Calculated properties

tetragonal Pb$_2$CdSSe$_2$ (space group I4mm), neutral S monovacancy, supercell of 30 atoms
functional: revPBE0
calculated maximum bandgap in the neighbourhood of the Fermi energy: 1.754 eV
calculated E$_{LUMO}$ − E$_{HOMO}$: 1.754 eV

kesterite BeCu$_2$SnSe$_4$, Pt dopant on a Cu site (site 1 of 2), 1 out of 8
functional: HSE06 hybrid DFT
calculated maximum bandgap in the neighbourhood of the Fermi energy: 0.229 eV
calculated E$_{LUMO}$ − E$_{HOMO}$: 0.000 eV

cryolite (Na$_3$AlF$_6$), Ga dopant on an Al site, 1 out of 4
functional: SOGGA
calculated maximum bandgap in the neighbourhood of the Fermi energy: 6.610 eV
calculated E$_{LUMO}$ − E$_{HOMO}$: 6.610 eV

rhombohedral ScZn$_2$BiO$_6$ (space group R3)
functional: HSE06 hybrid DFT
remark: doubtful
calculated maximum bandgap in the neighbourhood of the Fermi energy: 2.922 eV

orthorhombic SeO$_2$ (space group Pmc2$_1$), Pb dopant on a Se site (site 2 of 2), 25% Pb substitution
functional: HSE06 hybrid DFT
calculated maximum bandgap in the neighbourhood of the Fermi energy: 1.869 eV
calculated E$_{LUMO}$ − E$_{HOMO}$: 1.869 eV

tetragonal Cs$_2$SeF$_4$Cl$_2$ (space group I4/m)
functional: PBE0
calculated maximum bandgap in the neighbourhood of the Fermi energy: 4.685 eV
calculated E$_{LUMO}$ − E$_{HOMO}$: 4.685 eV

orthorhombic Mg$_2$PN$_3$ (space group Cmc2$_1$), Sb dopant on a Mg site, 25% Sb substitution
functional: DD-RSH-CAM
calculated maximum bandgap in the neighbourhood of the Fermi energy: 1.462 eV
calculated E$_{LUMO}$ − E$_{HOMO}$: 1.462 eV
net magnetic moment of the simulation cell (spin only): 1 μ_B
maximum local spin moment: 0.181 μ_B
observed: undoped Mg2PN3 (Cmc21): band gap 5.3 eV (powder, N K-edge X-ray emission and absorption spectroscopy)

monoclinic ordered Cd$_{0.125}$Zn$_{0.875}$Se$_{0.125}$Te$_{0.875}$ (space group Pm), neutral Zn-on-Te antisite defect (site 6 of 7), supercell of 32 atoms
functional: HSE06 hybrid DFT
calculated maximum bandgap in the neighbourhood of the Fermi energy: 0.294 eV
calculated E$_{LUMO}$ − E$_{HOMO}$: 0.294 eV

Mg3HgZn2S6 (space group Cm), In substituting for Mg (site 2 of 3), 1 in 9
functional: HSE06 hybrid DFT
calculated maximum bandgap in the neighbourhood of the Fermi energy: 2.422 eV
calculated E$_{LUMO}$ − E$_{HOMO}$: 0.000 eV

Ga8P6AsSb (space group Amm2), neutral P vacancy (site 3 of 3), 32-atom cell
functional: HSE06 hybrid DFT
calculated maximum bandgap in the neighbourhood of the Fermi energy: 0.591 eV
calculated E$_{LUMO}$ − E$_{HOMO}$: 0.000 eV

orthorhombic BaSrZnAs$_2$ (space group Cmc2$_1$), Ga dopant on a Zn site, 1 out of 6
functional: HSE06 hybrid DFT
calculated maximum bandgap in the neighbourhood of the Fermi energy: 0.898 eV
calculated E$_{LUMO}$ − E$_{HOMO}$: 0.000 eV

orthorhombic Sr$_2$SnO$_4$ (space group Cmce), K dopant on a Sr site, 1 out of 8
functional: Hartree-Fock
remark: doubtful
calculated maximum bandgap in the neighbourhood of the Fermi energy: 11.71 eV
observed: undoped Sr2SnO4 (Cmce): optical gap 4.6 eV (roughly, at an unstated temperature, by optical absorption)